DFT results

RuCo2NiSi8 [R3m]; MACE-MPA-0 (machine-learned potential); VRH shear modulus G 40.71 GPa; polycrystalline Young's modulus (Hill) 113.2 GPa; second-order elastic constant C$_{11}$ 230.5 GPa; second-order elastic constant C$_{12}$ 138.2 GPa; second-order elastic constant C$_{13}$ 138.5 GPa; second-order elastic constant C$_{33}$ 261.0 GPa
Nb$_{7}$Zr [P2/m, No. 10], -1.5% (100) biaxial strain; PBE; theoretical band gap E$_{g}$ 0.00 eV
wurtzite BP [P6$_{3}$mc, No. 186]; rev-vdW-DF2; second-order elastic constant C$_{13}$ 21.43 GPa; second-order elastic constant C$_{33}$ 451.2 GPa; second-order elastic constant C$_{44}$ 134.5 GPa; Hill-averaged Poisson ratio 0.123; estimated Vickers hardness (empirical correlation) 24.64 GPa; v$_{L}$ (polycrystal) 11.34 km s⁻¹; vs experimental value: BP (F-43m): Poisson's ratio = 0.19, Vickers hardness = 33 GPa (indentation)
HfZrSi2O8 [Immm]; r²SCAN; formation energy from the elements -3.17 eV atom⁻¹
Rb2PbSnBr6 [P4/m], at 4 GPa; LDA; theoretical band gap E$_{g}$ 0.32 eV
NbTi3Si2Ge2 [Pmm2]; PBEsol; cell volume per atom 15.4 A^3/atom
ordered W$_{0.5}$Mo$_{0.5}$Se$_{2}$ [P-6m2, No. 187], +2% (0001) biaxial strain; r2SCAN+D3(BJ); CBM effective mass 0.68 m0
In$_{3}$PAs$_{2}$ [Pmm2, No. 25], -2% (001) biaxial strain; MACE-MPA-0 (machine-learned potential); lowest optical-branch frequency at the BZ center (negative for an imaginary mode) 35.88 1/cm
PtCoSi$_{2}$ [Pmc2$_{1}$, No. 26], +1.5% (001) biaxial strain; PBEsol; longest center-to-vertex distance in the Si coordination polyhedron 2.736 Å; lattice strain perpendicular to the (001) planes -1.117 %
SnPdCu$_{2}$ [Fm-3m, No. 225]; PBEsol; formation energy from the elements -0.16 eV atom⁻¹
Al$_{2}$GaInSc$_{2}$N$_{6}$ [C2, No. 5], P = 8 GPa; PBEsol; longest center-to-vertex distance in the Ga coordination polyhedron 2.263 Å; volume change -3.398 %
C, nanosheet, ε$_{biax}$ = +3.2% in plane; PET-OMat-S (machine-learned potential); strain energy 63.67 meV atom⁻¹; avg. in-plane σ$_{2D}$ (tension > 0) 11.20 N/m
spinel In$_{2}$CdS$_{4}$; WC; hole effective mass m$_{h}$* harmonically averaged over directions 0.983 m0; vs experimental value: hole mass = 0.3 m_e
ordered Sn$_{0.5}$Ge$_{0.25}$Si$_{0.25}$O$_{2}$ [Cmm2, No. 35]; r²SCAN; bulk modulus B 235 GPa
MnBi2Se2Te2, sheet; HSE06; largest on-site spin moment 4.461 Bohr magnetons
rock-salt PbSe [Fm-3m], -0.8% biaxial strain in the (110) plane; LDA; strain energy 0.974 meV atom⁻¹; average in-plane stress (σ$_{xx}$ + σ$_{yy}$)/2 (tensile > 0) -0.811 GPa
marshite (CuI); PW91; bulk modulus B 40 GPa; vs experimental value: bulk modulus = 35.5 GPa
ordered Sn$_{0.25}$Si$_{0.75}$ [P2/m, No. 10]; r²SCAN; a 5.729 Å; b-axis length 4.035 Å; c 8.060 Å; density ρ 3.618 g/cc; average nearest-neighbor distance 2.419 Å; angle between the a and c axes of the conventional cell 90.23 °
TiMg$_{2}$GeO$_{6}$ [R3, No. 146], -1% (0001) biaxial strain; PBE (remark: doubtful: the differences between the cells may be largely numerical noise or rounding); hole effective mass m$_{h}$* harmonically averaged over directions 1.440 m0
ordered In$_{0.5}$Al$_{0.5}$N [P3m1, No. 156], -1% strain applied along the [0001] axis; PBEsol; mean lateral strain ε$_{lat}$ 0.268 %
WGeSi [Cmcm, No. 63], +2% (010) biaxial strain; r²SCAN; a 4.719 Å; b-axis length 7.930 Å; c 4.716 Å; density ρ 10.71 g/cc; average nearest-neighbor distance 2.608 Å; shortest W–neighbor distance in the first coordination shell 2.638 Å
orthorhombic AuTe2I [Pmma, no. 51], -3% (010) biaxial strain; MACE-MPA-0 (machine-learned potential); cell volume per atom 32.7 A^3/atom; vs experimental value: unstrained AuTe2I (Pmma): volume = 30.24 Å³/atom (diffraction)
ordered Hf$_{0.5}$Zr$_{0.5}$Se$_{2}$ [P2$_{1}$/m, No. 11]; PBEsol; CBM effective mass 0.33 m0
Fe [I-43m, No. 217]; PBE; largest on-site spin moment 2.903 Bohr magnetons; vs experimental value: Fe (γ (fcc)): ordered moment = 0.7 μB (for Fe, precipitates in fcc copper, 1.5-4.6 K, neutron diffraction)
SnZnPbSe$_{4}$ [I-4, No. 82], +2% strain applied along the [001] axis; r²SCAN; cell volume per atom 31.8 A^3/atom
TaNbC2 [P-6m2], +1.5% shear strain between [11-20] and [1-100]; r²SCAN; DOS within ~0.2 eV of E$_{F}$ 0.769 states/eV per atom; avg. Fermi velocity v$_{F}$ 3.521 10⁵ m/s
B2 AlFe; PBEsol; bulk modulus B 191 GPa; vs experimental value: bulk modulus = 152 GPa
Mo$_{2}$Ba$_{3}$O$_{7}$ [I4/mmm, No. 139]; PBEsol; density ρ 6.915 g/cc; average nearest-neighbor distance 2.189 Å; a 4.022 Å; c 21.25 Å; average distance from the Mo site to its 6 nearest neighbors 2.011 Å
Cd2AsBr [R3m]; PBE+D3 (remark: without LO-TO splitting); maximum zone-center phonon frequency (no LO-TO splitting) 208 1/cm
rutile SnO2 [P42/mnm], +0.8% uniaxial strain along [001]; rigid-ion Morse (force field); lowest optical-branch frequency at the BZ center (negative for an imaginary mode) 171.6 1/cm
SnAl$_{2}$ZnO$_{6}$ [P-3m1, No. 164], +1% (0001) biaxial strain; SevenNet-l3i5+D3(BJ) (machine-learned potential); cell volume per atom 11.2 A^3/atom
Zn$_{3}$S$_{2}$Te [I-4m2, No. 119], -4.5% biaxial strain in (001), no Poisson relaxation; SevenNet-0 (machine-learned potential); strain energy 42.95 meV atom⁻¹; average in-plane stress (σ$_{xx}$ + σ$_{yy}$)/2 (tensile > 0) -7.161 GPa